Q: What does r²SCAN give for MgCaF4 (I4_1/a)?
A: The density is 3.136 g cm⁻³, the average nearest-neighbor distance is 1.976 Å, the cell length a is 5.227 Å, the lattice constant c is 10.88 Å and the average Mg-site bond length (4 nearest neighbors) is 1.907 Å.

Task: estimate the PBEsol result for GaNiLa2 (Amm2).
Answer: density 7.057 g cm⁻³, average nearest-neighbor distance 2.633 Å, cell length a 4.232 Å, lattice constant b 4.584 Å, lattice constant c 9.854 Å and average Ni-site bond length (2 nearest neighbors) 2.407 Å

Task: estimate the r²SCAN result for SnOsNbLi (F-43m).
Answer: density 10.71 g cm⁻³, average nearest-neighbor distance 2.741 Å, cell length a 6.329 Å and average Sn-site bond length (8 nearest neighbors) 2.741 Å

Q: What does r²SCAN give for PbTi2Sr3O9 (P-3m1)?
A: The density is 6.088 g cm⁻³, the average nearest-neighbor distance is 2.123 Å, the cell length a is 5.659 Å, the lattice constant c is 6.982 Å and the average Pb-site bond length (6 nearest neighbors) is 2.112 Å.

Q: What does r²SCAN give for PdRuP (P4/nmm)?
A: The density is 8.948 g cm⁻³, the average nearest-neighbor distance is 2.256 Å, the cell length a is 3.923 Å, the lattice constant c is 5.751 Å and the average Ru-site bond length (4 nearest neighbors) is 2.298 Å.

Q: What does r²SCAN give for Nb3V (Fm-3m)?
A: The density is 8.111 g cm⁻³, the average nearest-neighbor distance is 2.799 Å, the cell length a is 6.463 Å and the average V-site bond length (8 nearest neighbors) is 2.799 Å.

Task: estimate the r²SCAN result for Zr3O (P6_322).
Answer: density 6.694 g cm⁻³, average nearest-neighbor distance 2.273 Å, cell length a 5.652 Å, lattice constant c 5.195 Å and average Zr-site bond length (2 nearest neighbors) 2.273 Å
When Zr3O (P6322) is measured, a = 5.617, c = 5.185 Å (powder, doped, neutron diffraction).

Q: What does r²SCAN give for MgZnS2 (I41/amd)?
A: The density is 3.781 g cm⁻³, the average nearest-neighbor distance is 2.522 Å, the cell length a is 5.144 Å, the lattice constant c is 10.21 Å and the average Zn-site bond length (6 nearest neighbors) is 2.550 Å.

Q: What does r²SCAN give for Sc2S2O6ClF (Pm)?
A: The density is 2.623 g cm⁻³, the average nearest-neighbor distance is 1.713 Å, the cell length a is 4.894 Å, the lattice constant b is 6.528 Å, the lattice constant c is 6.065 Å and the interaxial angle β in the conventional cell is 95.77 deg.

Q: What does r²SCAN give for cubic Al3Ti (+0.5% biaxial strain in the (001) plane)?
A: The density is 3.432 g cm⁻³, the average nearest-neighbor distance is 2.800 Å, the shortest Al–neighbor distance in the first coordination shell is 2.800 Å, the maximum first-shell Al–neighbour separation r_max is 2.811 Å and the lattice strain perpendicular to the (001) planes is -0.305 %.
In the lab, unstrained Al3Ti (I4/mmm) shows a density of 3.35 g/cm³.

Task: estimate the r²SCAN result for SrAu2O2 (I41/amd).
Answer: density 9.733 g cm⁻³, average nearest-neighbor distance 2.120 Å, cell length a 5.830 Å, lattice constant c 10.31 Å and average bond length from Sr to its 2 closest atoms 2.437 Å

Task: estimate the r2SCAN+D3(BJ) result for ordered Ta3Te1.5S0.5 (Amm2).
Answer: density 11.66 g cm⁻³, average nearest-neighbor distance 2.743 Å, cell length a 4.822 Å, lattice constant b 4.826 Å, lattice constant c 18.36 Å and average bond length from Te to its 5 closest atoms 2.914 Å